Sc6Ir2B [#225] / r2SCAN meta-GGA / cell volume per atom: 18.8 Å^3/atom
MnRuIrSi [#216] / r2SCAN meta-GGA / cell volume per atom: 13.1 Å^3/atom
Si3B4 [P1] / r2SCAN meta-GGA / cell volume per atom: 12.8 Å^3/atom
InS [#139] / r2SCAN+rVV10 / cell volume per atom: 22.0 Å^3/atom; vs measured: InS (Pnnm): volume 23.29 Å³/atom (diffraction)
CaLa3Fe2Ti2P2N6 [#99] / r2SCAN meta-GGA / cell volume per atom: 15.2 Å^3/atom
ScMn3Si [#129] / r2SCAN meta-GGA / cell volume per atom: 15.7 Å^3/atom
YMn2Ga2 [#139] / r2SCAN meta-GGA / cell volume per atom: 18.4 Å^3/atom
Ba3YN3 [#147] / r2SCAN meta-GGA / cell volume per atom: 25.9 Å^3/atom
Sc5Si6 [#65] / r2SCAN meta-GGA / cell volume per atom: 17.8 Å^3/atom
La2BN3 [#63] / r2SCAN meta-GGA / cell volume per atom: 14.3 Å^3/atom
Cu2AsF [#194] / r2SCAN+rVV10 / cell volume per atom: 13.3 Å^3/atom
CaVO3 [#14] / r2SCAN+U / cell volume per atom: 10.8 Å^3/atom
MgRu3Sb3 [#6] / r2SCAN+rVV10 / cell volume per atom: 18.4 Å^3/atom
BiRuO4 [C2] / r2SCAN+rVV10 / cell volume per atom: 13.1 Å^3/atom
Fe3Zn3As4 [Im-3m] / r2SCAN+rVV10 / cell volume per atom: 15.2 Å^3/atom
Co3RhIn4 [#229] / r2SCAN meta-GGA / cell volume per atom: 15.9 Å^3/atom
Li2Cr2B4O9(OH)3 [Pc] / r2SCAN+U / cell volume per atom: 7.3 Å^3/atom
Ba2(AsO4)F [I-42d] / r2SCAN meta-GGA / cell volume per atom: 18.2 Å^3/atom
Y3RuSb4 [#194] / r2SCAN+rVV10 / cell volume per atom: 26.6 Å^3/atom
Co5Pd8S14 [C222] / r2SCAN meta-GGA / cell volume per atom: 18.6 Å^3/atom
Mn4AlSnGe [#129] / r2SCAN meta-GGA / cell volume per atom: 15.9 Å^3/atom
GaSiO2(BO3) [#15] / r2SCAN meta-GGA / cell volume per atom: 13.8 Å^3/atom
IrAsS3 [#186] / r2SCAN+rVV10 / cell volume per atom: 18.3 Å^3/atom
Sr2Sc2O5 [#51] / r2SCAN meta-GGA / cell volume per atom: 14.4 Å^3/atom
CsNiCoF6 [#74] / r2SCAN+U / cell volume per atom: 15.1 Å^3/atom
Ba2Sr2BeO5 [#63] / r2SCAN meta-GGA / cell volume per atom: 17.1 Å^3/atom
Pb3TiO4 [Cm] / r2SCAN+U+rVV10 / cell volume per atom: 17.4 Å^3/atom
BiGaSiO5 [#15], spin-paired calculation / r2SCAN meta-GGA / cell volume per atom: 11.7 Å^3/atom
α-NaAlO2 [#166] / r2SCAN+U / cell volume per atom: 9.4 Å^3/atom
Sc2FeCo [#139] / r2SCAN meta-GGA / cell volume per atom: 16.1 Å^3/atom
AgNiFeTiO5 [Pmn21] / r2SCAN+U / cell volume per atom: 11.9 Å^3/atom
Ga5Ge2Bi [#4] / r2SCAN meta-GGA / cell volume per atom: 22.6 Å^3/atom